Simulation summary

According to PBEsol, hexagonal YRu3Si2 (yttrium ruthenium silicide) (P6/mmm) (biaxial ε∥ = -1%, (0001) plane) (remark: doubtful: the k-mesh, or the interpolation on it, may be too coarse) has a density of states within about 0.2 eV of the Fermi level of 0.940 states/eV per atom.
According to PBE, triclinic ordered In1.25Ga0.75O3 (P1) (biaxial ε∥ = -1%, (001) plane) has an energy relative to the unstrained cell of 1.728 meV/atom and a mean in-plane stress, positive in tension of -2.285 GPa.
At the PBE level, hexagonal disodium sulfide (P6_3/mmc) shows a bulk modulus of 28 GPa. Experimentally, Na2S (antifluorite, Fm-3m) has a bulk modulus of 49.4 GPa.
According to PBEsol, tetragonal BaPbZrNbO6 (P4/nmm) has a formation energy of -2.7 eV per atom.
At the PBE level, orthorhombic Ta-V-Al compound Ta2VAl9 (Fmmm) shows a volume of 16 Å³ per atom.
At the PBEsol level, cubic potassium hexabromoselenate(IV) (Fm-3m) (biaxial ε∥ = +2.25%, (001) plane) shows a density of 3.744 g/cm³, a mean distance to the nearest neighbour of 2.809 Å, a shortest distance from K to its first shell of neighbours of 3.655 Å, a longest distance from K to its first shell of neighbours of 3.742 Å and a strain normal to the (001) plane of -2.572 %.
At the PBEsol level, KTiOSe (Pmm2) (+1.5% biaxial strain in the (100) plane) shows a longest distance from O to its first shell of neighbours of 1.914 Å and a strain normal to the (100) plane of -0.666 %.
At the PET-OMat-S+D3(BJ) (machine-learned potential) level, trigonal antimony(III) sulfide (P-3m1) shows a volume of 24 Å³ per atom. As measured, Sb2S3 (Pnma) has a volume of 24.33 Å³/atom (225 K, diffraction).